| Formula | Space group | Functional | Result | experiment |
|---|---|---|---|---|
| monoclinic Pb5O4S | No. 11 | r²SCAN+rVV10 | theoretical density 8.83 g/cm³; E_hull (compound itself excluded from the hull) 23 meV/atom; energy of cohesion 4.13 eV/atom | - |
| orthorhombic Cs2AgNbS4 | No. 70 | r²SCAN+rVV10 | theoretical density 3.89 g/cm³; energy of cohesion 4.21 eV/atom | - |
| V2AlC MAX phase | - | r2SCAN meta-GGA | ΔE_f -0.59 eV/atom | formation enthalpy = -188 kJ/mol (give or take 0.037, at 298 K, from a reaction's equilibrium temperature) |
| tetragonal TbRhIn5 | No. 123 | r2SCAN meta-GGA | theoretical density 8.70 g/cm³; E_hull (compound itself excluded from the hull) -26 meV/atom; density of states at the Fermi level 0.32 per eV per atom | - |